Simulation summary

Task: estimate the DFT-r2SCAN result for Zr2NiP2 (P63/mmc).
Answer: pressure coefficient of the highest-frequency mode 3.9 cm-1/GPa, Grüneisen parameter of the highest-frequency mode 1.52, lowest mode Grüneisen constant from 50 cm-1 upwards 1.3 and bulk modulus 165 GPa

Task: estimate the r²SCAN+rVV10 result for strontium subnitride (R-3m).
Answer: pressure coefficient of the highest-frequency mode 11.3 cm-1/GPa, Grüneisen parameter of the highest-frequency mode 0.80, lowest mode Grüneisen constant from 50 cm-1 upwards 0.62 and bulk modulus 27 GPa
As measured, Sr2N (R-3m) has a bulk modulus of 33 GPa (synchrotron powder XRD in a diamond-anvil cell at room temperature).

Q: What does r²SCAN+rVV10 give for AgMg2GaSe4 (I-42m)?
A: The pressure coefficient of the highest-frequency mode is 9.2 cm-1/GPa, the Grüneisen parameter of the highest-frequency mode is 1.75, the lowest mode Grüneisen constant from 50 cm-1 upwards is -1.0 and the bulk modulus is 55 GPa.

Q: What does DFT-r2SCAN give for D03 Fe3Co?
A: The pressure coefficient of the highest-frequency mode is 2.4 cm-1/GPa, the Grüneisen parameter of the highest-frequency mode is 1.54, the lowest mode Grüneisen constant from 50 cm-1 upwards is 1.54 and the bulk modulus is 199 GPa.

Q: What does DFT-r2SCAN give for K3Si(NO3)F6 (P63/mmc)?
A: The pressure coefficient of the highest-frequency mode is 5.0 cm-1/GPa, the Grüneisen parameter of the highest-frequency mode is 0.09, the lowest mode Grüneisen constant from 50 cm-1 upwards is 0.01 and the bulk modulus is 26 GPa.

Q: What does r²SCAN+rVV10 give for AgScTe2 (P-3m1)?
A: The pressure coefficient of the highest-frequency mode is 4.3 cm-1/GPa, the Grüneisen parameter of the highest-frequency mode is 1.11, the lowest mode Grüneisen constant from 50 cm-1 upwards is 1.11 and the bulk modulus is 60 GPa.

Task: estimate the DFT-r2SCAN result for MoPt2-type WPt2.
Answer: pressure coefficient of the highest-frequency mode 1.2 cm-1/GPa, Grüneisen parameter of the highest-frequency mode 2.10, lowest mode Grüneisen constant from 50 cm-1 upwards 2.1 and bulk modulus 314 GPa

Task: estimate the r²SCAN+rVV10 result for K2SiP2 (Ibam).
Answer: pressure coefficient of the highest-frequency mode 9.6 cm-1/GPa, Grüneisen parameter of the highest-frequency mode 0.55, lowest mode Grüneisen constant from 50 cm-1 upwards 0.09 and bulk modulus 28 GPa

Task: estimate the r²SCAN+rVV10 result for PbCl2-type barium bromide chloride (Pnma).
Answer: pressure coefficient of the highest-frequency mode 0.5 cm-1/GPa, Grüneisen parameter of the highest-frequency mode 0.10, lowest mode Grüneisen constant from 50 cm-1 upwards -0.5 and bulk modulus 22 GPa

Task: estimate the r²SCAN+U result for α-manganese tetrafluoride.
Answer: pressure coefficient of the highest-frequency mode 2.4 cm-1/GPa, Grüneisen parameter of the highest-frequency mode 0.05, lowest mode Grüneisen constant from 50 cm-1 upwards -1.8 and bulk modulus 16 GPa

Q: What does DFT-r2SCAN give for L12 trititanium aluminide?
A: The pressure coefficient of the highest-frequency mode is 4.4 cm-1/GPa, the Grüneisen parameter of the highest-frequency mode is 1.60, the lowest mode Grüneisen constant from 50 cm-1 upwards is 1.31 and the bulk modulus is 108 GPa.
When Ti3Al (P63/mmc) is measured, the bulk modulus is 113 GPa.

Q: What does DFT-r2SCAN give for Co2MnGe (Fm-3m)?
A: The pressure coefficient of the highest-frequency mode is 2.5 cm-1/GPa, the Grüneisen parameter of the highest-frequency mode is 1.83, the lowest mode Grüneisen constant from 50 cm-1 upwards is 1.83 and the bulk modulus is 211 GPa.

Q: What does DFT-r2SCAN give for Ti4Co7Ge6 (Im-3m)?
A: The pressure coefficient of the highest-frequency mode is 3.3 cm-1/GPa, the Grüneisen parameter of the highest-frequency mode is 1.69, the lowest mode Grüneisen constant from 50 cm-1 upwards is 0.8 and the bulk modulus is 173 GPa.

Q: What does DFT-r2SCAN give for Heusler GdAg2In?
A: The pressure coefficient of the highest-frequency mode is 3.0 cm-1/GPa, the Grüneisen parameter of the highest-frequency mode is 1.90, the lowest mode Grüneisen constant from 50 cm-1 upwards is 1.9 and the bulk modulus is 82 GPa.

Q: What does DFT-r2SCAN give for CaLaGaO4 (Pnma)?
A: The pressure coefficient of the highest-frequency mode is 6.5 cm-1/GPa, the Grüneisen parameter of the highest-frequency mode is 1.13, the lowest mode Grüneisen constant from 50 cm-1 upwards is -0.9 and the bulk modulus is 114 GPa.

Q: What does DFT-r2SCAN give for Er3BeCrS7 (P63)?
A: The pressure coefficient of the highest-frequency mode is 10.6 cm-1/GPa, the Grüneisen parameter of the highest-frequency mode is 1.11, the lowest mode Grüneisen constant from 50 cm-1 upwards is -1.0 and the bulk modulus is 57 GPa.

Task: estimate the DFT-r2SCAN result for YBO2Se (Cmc21).
Answer: pressure coefficient of the highest-frequency mode 7.2 cm-1/GPa, Grüneisen parameter of the highest-frequency mode 0.26, lowest mode Grüneisen constant from 50 cm-1 upwards -1.8 and bulk modulus 53 GPa

Task: estimate the DFT-r2SCAN result for hexagonal Laves phase zirconium dialuminide.
Answer: pressure coefficient of the highest-frequency mode 5.9 cm-1/GPa, Grüneisen parameter of the highest-frequency mode 1.49, lowest mode Grüneisen constant from 50 cm-1 upwards 1.19 and bulk modulus 121 GPa

Q: What does DFT-r2SCAN give for Mo2CoB2 (Immm)?
A: The pressure coefficient of the highest-frequency mode is 3.0 cm-1/GPa, the Grüneisen parameter of the highest-frequency mode is 1.54, the lowest mode Grüneisen constant from 50 cm-1 upwards is 1.5 and the bulk modulus is 326 GPa.

Q: What does r²SCAN+rVV10 give for Sb2TeSe2 (R-3m)?
A: The pressure coefficient of the highest-frequency mode is 2.7 cm-1/GPa, the Grüneisen parameter of the highest-frequency mode is 0.44, the lowest mode Grüneisen constant from 50 cm-1 upwards is 0.24 and the bulk modulus is 31 GPa.

Task: estimate the DFT-r2SCAN result for PdP3 (Im-3).
Answer: pressure coefficient of the highest-frequency mode 5.0 cm-1/GPa, Grüneisen parameter of the highest-frequency mode 1.31, lowest mode Grüneisen constant from 50 cm-1 upwards -0.26 and bulk modulus 115 GPa

Task: estimate the DFT-r2SCAN result for magnesium orthotitanate (P4122).
Answer: pressure coefficient of the highest-frequency mode 4.1 cm-1/GPa, Grüneisen parameter of the highest-frequency mode 0.90, lowest mode Grüneisen constant from 50 cm-1 upwards -0.03 and bulk modulus 160 GPa
Experimentally, Mg2TiO4 (cubic inverse spinel, Fd-3m) has a bulk modulus of 148 GPa (powder, 300 K, high-pressure XRD).

Q: What does DFT-r2SCAN give for MgGaN (P4/nmm)?
A: The pressure coefficient of the highest-frequency mode is 4.8 cm-1/GPa, the Grüneisen parameter of the highest-frequency mode is 0.69, the lowest mode Grüneisen constant from 50 cm-1 upwards is 0.3 and the bulk modulus is 113 GPa.

Task: estimate the DFT-r2SCAN result for Sr2Mg17 (P63/mmc).
Answer: pressure coefficient of the highest-frequency mode 13.9 cm-1/GPa, Grüneisen parameter of the highest-frequency mode 1.50, lowest mode Grüneisen constant from 50 cm-1 upwards 0.3 and bulk modulus 34 GPa